1. TiRhAs (F-43m): LAK computed direct band gap 1.982 eV
2. LuZnAsO (R-3m): DFT-PBEsol elastic stiffness c13 57.48 GPa, elastic stiffness c33 190.0 GPa, elastic stiffness c44 51.04 GPa, Hill-averaged Poisson ratio 0.273, longitudinal acoustic velocity (polycrystalline average) 4.576 km/s, transverse wave speed c_T in a polycrystalline solid 2.556 km/s
3. Hg2CdMgS4 (#121): DFT-PBEsol formation energy -0.61 eV/atom
4. AlZn2AgTe4 (#121), 1.5 GPa: DFT (LDA) (remark: without LO-TO splitting) highest optical phonon frequency at Γ 327 cm⁻¹
5. GaZnTiCa (#216), keeping the CaScZnGa lattice: SCAN+rVV10 computed energy band gap 0.00 eV
6. AlGaInN3 (#156), biaxial ε_∥ = -3%, (11-20) plane: DFT-r2SCAN lowest zone-center optical phonon frequency (negative if imaginary) 89.35 cm⁻¹, average κ_L at room temperature 70.40 W/mK, κ_L perpendicular to c at room temperature 85.66 W/mK, c-axis component of the lattice thermal conductivity tensor at room temperature 39.87 W/mK, direction-averaged lattice contribution to the thermal conductivity at room temperature with every element isotopically pure 72.41 W/mK
7. Sc2S3 (#11): DD-r²SCANH computed energy band gap 2.69 eV [experiment: Sc2S3 (Fddd): band gap 2.78 eV]
8. A15 Nb3Si, uniaxial strain ε = +0.5% along [110]: DFT-PBEsol density of electronic states g(E) within roughly 0.2 eV on either side of the Fermi level 1.316 states/eV per atom, energy relative to the unstrained structure 0.283 meV per atom, uniaxial stress σ (positive in tension) 1.063 GPa
9. SnLi2K2Se4 (#12): DFT-r2SCAN average electron effective mass 0.22 m_e
10. In3Sc2YN6 (#164): r²SCAN+rVV10 average electron effective mass 0.41 m_e
11. Ti3As4 (#62): DFT (LDA) (remark: doubtful: it includes the strain energy of another functional's geometry) formation energy -0.71 eV/atom
12. CdAg2SiS4 (#31), biaxial ε_∥ = +1.6%, (010) plane: r²SCAN+D4 computed energy band gap 1.52 eV [experiment: unstrained CdAg2SiS4 (Pmn21): band gap 2.56 eV (powder, diffuse reflectance)]
13. BeNaAs (#129): DFT-PBEsol V/N 17.1 Å³ per atom [experiment: BeNaAs (P63/mmc): volume 18.85 Å³/atom (diffraction)]
14. In2CuSbSe2 (#119): PET-OMat-S+D3(BJ) (machine-learned potential) V/N 27.7 Å³ per atom
15. CuAgAu (#44): SevenNet-l3i5 (machine-learned potential) (remark: doubtful: it relaxed to a cell whose proportions differ from the given one's by over 8%) B_0 119 GPa
16. KCoS2 (R3m): DFT-HSE06 formation energy -0.79 eV/atom
17. ReIr5 (Cmmm): DFT-PBEsol V/N 14.1 Å³ per atom
18. Na2RbH3 (#71): RS-DDH+SOC computed direct band gap 5.569 eV
19. InBaAs (#156): DFT-r2SCAN harmonic average of the effective mass of holes over crystal directions 0.330 m_e
20. AgAlTe2 (Pmn21): SCAN+rVV10 formation energy -0.28 eV/atom
21. ScGaCu2S4 (#121): DFT-r2SCAN V/N 19.7 Å³ per atom
22. CdSr2O3 (#44), (001) in-plane biaxial strain of +2.4%, no out-of-plane cell relaxation: DFT-r2SCAN (remark: doubtful: the cells may differ in a second way, such as a distortion that only some of them made, so their differences needn't come from the stated change; without LO-TO splitting) highest optical phonon frequency at Γ 451 cm⁻¹
23. CdY2O4 (Cmcm): DFT (LDA) average electron effective mass 0.38 m_e
24. Ti2VC2Si (P-6m2): MS-B86bl V/N 11.5 Å³ per atom
25. Al2In5P4As3 (#160): rev-vdW-DF2 average electron effective mass 0.05 m_e
26. BaRu2Sn (R-3m): WC net magnetic moment μ 0.21 Bohr magnetons per atom
27. BrI (#63): DD-PBE0 computed energy band gap 1.43 eV
28. ScAg2F5 (#71): optPBE-vdW average electron effective mass 0.63 m_e
29. Zn3SSe2 (#119), biaxial ε_∥ = +2.4%, (001) plane: DFT-r2SCAN computed direct band gap 1.931 eV
30. AlAuZr (#194), uniaxial strain ε = +3% along [11-20]: DFT-HSE06 density of electronic states g(E) within roughly 0.2 eV on either side of the Fermi level 0.605 states/eV per atom, energy relative to the unstrained structure 9.963 meV per atom, uniaxial stress σ (positive in tension) 4.813 GPa
31. NiPt (Pm-3m), on the lattice of NiAl: LAK density of electronic states g(E) within roughly 0.2 eV on either side of the Fermi level 0.783 states/eV per atom, Fermi velocity averaged over the Fermi surface 3.857 10⁵ m/s, spin polarisation of the electronic states near the Fermi level -76.37 %, largest on-site spin moment 0.913 μB [experiment: unstrained Ni0.5Pt0.5 (alloy, Fm-3m): ordered moment 0.28 μB (for Ni, magnetic diffuse neutron scattering)]
32. AgY (#63): BEEF-vdW lowest zone-center optical phonon frequency (negative if imaginary) 77.44 cm⁻¹